DFT results

According to r²SCAN+rVV10, Hf2S3Se (No. 6) has a cell volume per atom of 23.1 Å3/atom. At the HSE06 hybrid DFT level, PdCa2H4 (No. 139) shows a cell volume per atom of 12.6 Å3/atom. At the PET-MAD-S 1.6 (machine-learned potential) level, AcKTe2 (No. 166) shows a cell volume per atom of 40.8 Å3/atom. According to r²SCAN-L, Al3GaN4 (No. 215) (-0.75% equibiaxial strain in (111)) has a cell volume per atom of 10.5 Å3/atom. At the PET-OMat-S (machine-learned potential) level, B31 nickel monosilicide (+1.5% equibiaxial strain in (001)) shows a cell volume per atom of 12.3 Å3/atom. Experimentally, unstrained NiSi (Pnma) has a volume of 12.15 Å³/atom (diffraction). At the PET-MAD-S 1.6 (machine-learned potential) level, gallium sesquisulfide (Ga2S3) (No. 8) shows a cell volume per atom of 24.1 Å3/atom. Measurements on Ga2S3 (Cc) find a volume of 21.34 Å³/atom (294 K, diffraction). According to PET-OMAD-S (machine-learned potential), Al3InAs2Sb2 (No. 160) has a cell volume per atom of 27.3 Å3/atom. At the PET-OMAD-S+D3(BJ) (machine-learned potential) level, BiSbSeTe2 (P2/m) (+1.5% uniaxial strain along [010]) shows a cell volume per atom of 29.0 Å3/atom. At the r2SCAN meta-GGA level, IrRh3 (No. 221) ([001] axis strained uniaxially by +3%) shows a cell volume per atom of 14.0 Å3/atom. At the DFT-LDA level, SnCdMgS3 (No. 156) (+1% equibiaxial strain in (11-20)) shows a cell volume per atom of 20.4 Å3/atom. At the HSE06 hybrid DFT level, vanadium(II) sulfide (VS) (No. 62) (+1% equibiaxial strain in (001)) shows a cell volume per atom of 13.5 Å3/atom. Experiment gives unstrained VS (Pnma) a volume of 14.11 Å³/atom (diffraction). At the r2SCAN meta-GGA level, white tin (elemental tin) ([100] axis strained uniaxially by -1.2%) shows a cell volume per atom of 27.5 Å3/atom. As measured, unstrained Sn (I41/amd) has a volume of 27.05 Å³/atom (diffraction). According to DFT (PBEsol), ilmenite-type ZnSiO3 (R-3) has a cell volume per atom of 9.0 Å3/atom. Experimentally, ZnSiO3 (C2/c) has a volume of 11.05 Å³/atom (diffraction). At the HSE06 hybrid DFT level, GaYBAs3 (No. 20) shows a cell volume per atom of 22.1 Å3/atom. According to GFN1-xTB (tight binding), In3Ga2P4Sb (R3m) (-0.8% biaxial strain in the (0001) plane) has a cell volume per atom of 25.6 Å3/atom. According to MACE-MPA-0 (machine-learned potential), titanite-type TaAlCaO5 has a cell volume per atom of 13.1 Å3/atom. As measured, TaAlCaO5 (P21/c) has a volume of 12.47 Å³/atom (170 K, diffraction). At the DFT (PBEsol) level, cubic yttrium(III) oxide shows a cell volume per atom of 14.7 Å3/atom. Experimentally, it has a volume of 15.07 Å³/atom (298 K, diffraction). At the HSE06 hybrid DFT level, AgCu (No. 191) shows a cell volume per atom of 17.2 Å3/atom. At the PET-OMat-S+D3(BJ) (machine-learned potential) level, AlNaSe2 (No. 15) (-0.8% equibiaxial strain in (001)) (remark: doubtful: it relaxed to a cell whose proportions differ from the given one's by over 8%) shows a cell volume per atom of 22.8 Å3/atom. According to HSE06 hybrid DFT, AlLaPAs (No. 8) has a cell volume per atom of 26.1 Å3/atom. According to DFT (PBEsol), GaInZn4O7 (No. 194) (-3.6% equibiaxial strain in (11-20)) has a cell volume per atom of 11.4 Å3/atom. According to vdW-DF-C09, Al3Ru2 (No. 139) has a cell volume per atom of 13.7 Å3/atom. According to r2SCAN meta-GGA, NaLaSnO4 (P4/nmm) has a cell volume per atom of 14.6 Å3/atom. According to MACE-MPA-0+D3(BJ) (machine-learned potential), AgCuS4O10 (No. 2) has a cell volume per atom of 15.1 Å3/atom.